{"formula": "CrCuTe4", "sg": "P2/m", "case": "+1.5% biaxial strain in the (100) plane", "xc": "MACE-MPA-0 (machine-learned potential)", "lowest optical phonon at the zone centre (negative if imaginary) [cm⁻¹]": 46.58}
{"formula": "Hg₃CdSe₄", "sg": "R3m, no. 160", "xc": "PET-OMat-S (machine-learned potential)", "remark": "without LO-TO splitting", "highest zone-center phonon frequency [cm-1]": 170}
{"formula": "Fe₈Ga", "sg": "I4/mmm, no. 139", "xc": "DFT-r2SCAN", "lowest optical phonon at the zone centre (negative if imaginary) [cm⁻¹]": 102.5}
{"formula": "HfScCu", "sg": "P4/nmm, no. 129", "xc": "DFT-r2SCAN", "density [g/cm³]": 8.287, "mean distance to the nearest neighbour [Å]": 2.815, "lattice constant a [Å]": 3.166, "lattice constant c [Å]": 11.47, "mean distance from the Sc site to its 14 nearest neighbours [Å]": 3.225}
{"formula": "PdAuZn", "sg": "I4mm", "xc": "DFT-r2SCAN", "resistivity times mean free path, ρλ (in the basal plane) [10⁻¹⁶ Ω m²]": 11.02, "resistivity times mean free path, ρλ (along c) [10⁻¹⁶ Ω m²]": 9.927}
{"formula": "RbCuO", "sg": "I4/mmm, no. 139", "xc": "optPBE-vdW", "theoretical smallest direct gap [eV]": 1.253}
{"formula": "AuInPd2", "sg": "P4mm", "xc": "r²SCAN-L", "remark": "doubtful", "mean Fermi velocity [10⁵ m/s]": 7.286}
{"formula": "Mg3ZnO4", "sg": "Pmmm", "xc": "DFT-PBEsol", "lowest optical phonon at the zone centre (negative if imaginary) [cm⁻¹]": 150.6, "mean lattice thermal conductivity at 300 K [W/(m K)]": 18.77, "mean lattice thermal conductivity at 300 K with a single isotope of each element [W/(m K)]": 19.37}
{"formula": "Ba4Pd4Te3Se", "sg": "Imm2", "case": "+3% biaxial strain in the (010) plane", "xc": "DFT-r2SCAN", "volume [Å³/atom]": 29.5}
{"formula": "NaInTiF6", "sg": "P312", "xc": "PET-MAD-S 1.6 (machine-learned potential)", "volume [Å³/atom]": 17.1}
{"formula": "Ga₂Al₄Sb₃As₃", "sg": "Pmm2, no. 25", "xc": "DFT-PBEsol", "mean electron effective mass [m_e]": 0.15}
{"formula": "Ge₃SiC₄", "sg": "P-6m2, no. 187", "xc": "DFT-HSE06", "theoretical band gap [eV]": 2.28}
{"formula": "cubic perovskite strontium ferrate(IV)", "xc": "DFT-r2SCAN", "density of states within about 0.2 eV of the Fermi level [states/eV per atom]": 0.167, "largest spin moment on one atom [μB]": 3.279, "measured": "ordered moment = 2.7 μB (perovskite, for Fe, 77 K, helical spin structure)"}
{"formula": "ScNiAs", "sg": "F-43m", "case": "on the lattice of ScPdAs", "xc": "DFT-r2SCAN", "largest spin moment on one atom [μB]": 0.000}
{"formula": "TiNbGa₂", "sg": "P4/mmm, no. 123", "xc": "PET-OMAD-S (machine-learned potential)", "elastic constant C44 [GPa]": 104.0, "Poisson's ratio (Hill average)": 0.303}
{"formula": "Ti₂CrN", "sg": "R-3m, no. 166", "case": "keeping the Zr₂CrN lattice", "xc": "DFT (LDA)", "density of states within about 0.2 eV of the Fermi level [states/eV per atom]": 1.296, "mean Fermi velocity [10⁵ m/s]": 1.648, "spin polarisation near the Fermi level [%]": -0.64, "largest spin moment on one atom [μB]": 3.572}
{"formula": "MgAuCuGa", "sg": "F-43m, no. 216", "xc": "DFT-HSE06", "bulk modulus [GPa]": 96}
{"formula": "Au (gold)", "case": "[001] axis strained uniaxially by -3%", "xc": "DFT-r2SCAN", "resistivity times mean free path, ρλ (in the basal plane) [10⁻¹⁶ Ω m²]": 8.433, "resistivity times mean free path, ρλ (along c) [10⁻¹⁶ Ω m²]": 8.607}
{"formula": "Ca₂ScTaO₆", "sg": "P4/mmm, no. 123", "xc": "DFT (LDA)", "remark": "doubtful", "hole mass (harmonic mean over directions) [m_e]": 0.735}
{"formula": "InAl₂NAs₂", "sg": "Imm2, no. 44", "xc": "PET-MAD-S 1.6 (machine-learned potential)", "lowest optical phonon at the zone centre (negative if imaginary) [cm⁻¹]": 97.39}
{"formula": "Ti₃TaIn₂", "sg": "P4/mmm, no. 123", "xc": "MACE-MPA-0 (machine-learned potential)", "bulk modulus [GPa]": 108}
{"formula": "rock-salt NaBr", "sg": "Fm-3m", "case": "-1% uniaxial strain along [110]", "xc": "DFT-PBEsol", "volume [Å³/atom]": 25.8, "measured": "unstrained NaBr (Fm-3m): volume = 26.64 Å³/atom (diffraction)"}
{"formula": "RuCuSn", "sg": "P4/nmm", "xc": "DFT-HSE06", "remark": "without LO-TO splitting", "highest zone-center phonon frequency [cm-1]": 235}
{"formula": "Al₈P₇As", "sg": "F-43m, no. 216", "xc": "DFT-r2SCAN", "lowest optical phonon at the zone centre (negative if imaginary) [cm⁻¹]": 97.71, "mean lattice thermal conductivity at 300 K [W/(m K)]": 60.53, "mean lattice thermal conductivity at 300 K with a single isotope of each element [W/(m K)]": 60.53}